Calculated properties

Formula  Symmetry  System  Functional  Remark  net magnetic moment μ [Bohr magnetons per atom]  observed
AlVO₃  Pm-3m, No. 221  -  LDA  -  0.40  -
ScMn2O4  Imma  -  PBE+U  -  0.00  -
spinel GeFe₂O₄  -  spins antiparallel between neighbouring (001) planes  LDA+U  -  0.00  -
HfVO₄  Cmmm, No. 65  uniaxial strain ∥ [100]: +1.6%  PW91  -  0.17  -
Cd₄MnSe₅  R3m, No. 160  -  r²SCAN  -  0.50  -
MnZnTe₂  P-4m2, No. 115  -  WC  -  0.00  -
VMoCl₆  P-31m, No. 162  -  optB88-vdW  -  0.46  -
Ca₃Co₈Sb₄  Fm-3m, No. 225  -  PBE  -  0.52  -
Ti₂NbVO₈  Pmmm, No. 47  -  r²SCAN  -  0.14  -
Ca₂CoAg  P4/mmm, No. 123  -  revPBE  -  0.22  -
Fe₉PtPd₂  Cmmm, No. 65  [100]–[010] shear strain: +3.6%  LDA  -  1.89  -
ScLuTi2O6  P-3m1  +1.6% biaxial strain in the (10-10) plane  vdW-DF-C09  -  0.10  -
BaSrRu₂O₆  P4/mmm, No. 123  under biaxial strain of -3% in the (001) plane  LDA  doubtful  0.00  -
Li₈VO₆  R-3, No. 148  -  WC  -  0.07  -
Fe₅Pt₃Ni₂  P4/mmm, No. 123  under biaxial strain of -1.5% in the (100) plane  revPBE  -  1.64  -
Ce₃Ga  Pm-3m, No. 221  with the lattice vectors of Ce₃Al  PBE  -  0.34  -
MnMoP₂  P-3m1, No. 164  -  WC  -  0.34  -
AlTiO₃  P3m1, No. 156  -  MS2  -  0.20  -
MnHfSi  Cmcm, No. 63  -  PBE  -  0.40  -
V₂MnSi  Fm-3m, No. 225  -  LDA (VWN)  -  0.07  -
FeNi₆O₈  R-3m, No. 166  -  r²SCAN  -  0.27  -
Cs4RhPtF12  P-3m1  -  HSE06+D3(BJ)  -  0.06  -
FeCoNi  I4mm  +2% biaxial strain in the (100) plane  PBE  -  1.67  unstrained Fe0.3333Co0.3333Ni0.3333 (alloy, Fm-3m): saturation moment per atom = 1.7 μB (5 K, SQUID magnetometry)
Li₂MnCoAs₂  P-4m2, No. 115  under biaxial strain of -1.2% in the (001) plane  revTPSS  doubtful  0.35  -